According to PET-OMAD-S (machine-learned potential), Na2ZnSnSSe3 in Cm has a bulk modulus of 33 GPa.
According to r2SCAN meta-GGA, Y2BiS2 in I4/mmm has a theoretical bandgap energy of 0.0 eV.
Experiment gives AgGaS2 (I-42d) a band gap of 2.58 eV. According to HSEsol, chalcopyrite AgGaS2 in I-42d has a theoretical min. direct gap of 2.133 eV.
When CO2 (solid, Pa-3) at ambient pressure is measured, the density is 1.565 g/cm³ (193 K). At the HSE06+D3 level, CO2 in R-3m (at p = 0.5 GPa) shows a lattice constant a of 5.295 Å, a crystal density of 1.682 g/cm3, an avg. NN distance rNN of 1.162 Å, a shortest O–neighbor distance in the first coordination shell of 1.162 Å and a longest O–neighbour distance in the first coordination sphere of 1.162 Å.